DFT results

Compound, Symmetry, System, Method, Remark, Result, experiment
PdMnF₆, R-3, -, r²SCAN+U, -, maximum local magnetic moment 2.66 μ_B; magnetic polarization J 0.58 T; energy of the lowest non-ferromagnetic order relative to the ferromagnetic state 1 meV per magnetic atom, -
MnCuCs₂F₆, I4/mmm, -, r²SCAN+U, -, crystallographic density Dx 5.04 g/cm3; energy relative to competing phases 1 meV atom⁻¹, -
V₄O₅, I4/m, -, DFT (r2SCAN), -, enthalpy of formation -2.5 eV atom⁻¹, -
RbCrH2O, Ama2, -, DFT (r2SCAN), -, net magnetization 0.0 μB/atom, -
Sr2YNbO6, P21/c, -, hybrid DFT (HSE06), -, net magnetization 0.0 μB/atom, -
HgCdS2, I-42d, -, r²SCAN+rVV10, -, crystallographic density Dx 6.18 g/cm3; energy relative to competing phases 26 meV atom⁻¹; cohesive energy (E_coh) 2.54 eV atom⁻¹, -
Co₃MgCu₂O₈, R-3m, -, DFT (r2SCAN), the magnetic order is undecided, net magnetization 0.2 μB/atom, -
WScN₃, R3c, -, hybrid DFT (HSE06), -, calculated min. direct gap 2.51 eV, -
HfUPa, P6₃/mmc, -, DFT (r2SCAN), -, maximum local magnetic moment 1.74 μ_B; magnetic polarization J 0.00 T; unsigned degree of spin polarisation at EF 0.0 %; energy of the lowest non-ferromagnetic order relative to the ferromagnetic state -141.2 meV per magnetic atom, -
Na2Co5O10, P1, -, r²SCAN+U, -, enthalpy of formation -1.3 eV atom⁻¹, -
CuLi₂BN₂, P4₂/mnm, -, DFT (r2SCAN), -, crystallographic density Dx 3.32 g/cm3; cohesive energy (E_coh) 4.46 eV atom⁻¹, -
HgTl₂S₂, Cmce, -, rev-vdW-DF2, -, mean atomic volume 31 Å³ per atom, -
Mg₂LiNCl₂, P-3m1, -, DFT (r2SCAN), -, mean atomic volume 15 Å³ per atom, -
GaReSi, P4/nmm, -, DFT-PBE, -, bulk elastic modulus 200 GPa, -
AlCuNbH, P4/nmm, -, DFT (r2SCAN), -, bulk elastic modulus 160 GPa, -
CaSb₂ (calcium diantimonide), P2₁/m, -, r²SCAN+rVV10, -, mean atomic volume 29 Å³ per atom, -
FeSr₂O₄, Cmce, -, r²SCAN+U, -, crystallographic density Dx 5.29 g/cm3; energy relative to competing phases -24 meV atom⁻¹, -
Os₂NbZr(211) surface, Fm-3m, -, DFT (r2SCAN), -, surface energy σ 2.3 J/m2, -
Cu2FeSnS4, Pmn21, -, DFT (r2SCAN), -, crystallographic density Dx 4.51 g/cm3; energy relative to competing phases 31 meV atom⁻¹; cohesive energy (E_coh) 3.91 eV atom⁻¹, "Cu2FeSnS4 (stannite, I-42m): density 4.4 g/cm³"
YO(OH) (yttrium oxyhydroxide), R3, -, DFT-PBE, -, mean atomic volume 11 Å³ per atom, -
IrSr₂BaO₅, Immm, -, DFT (r2SCAN), -, crystallographic density Dx 7.10 g/cm3; energy relative to competing phases 4 meV atom⁻¹; cohesive energy (E_coh) 5.37 eV atom⁻¹; density of states at the Fermi level 0.21 per eV per atom, -
MnLiAs, P4/nmm, -, hybrid DFT (HSE06), -, mean atomic volume 18 Å³ per atom, volume 18.72 Å³/atom (diffraction)
Nb₂Be₃S₆, Pm, -, DFT (r2SCAN), -, mean atomic volume 16 Å³ per atom, -
RbVBr3, P63/mmc, element: V, PBEsol+U+V (U and V by linear response), -, maximum local magnetic moment (PBEsol+U+V) 2.57 μ_B, -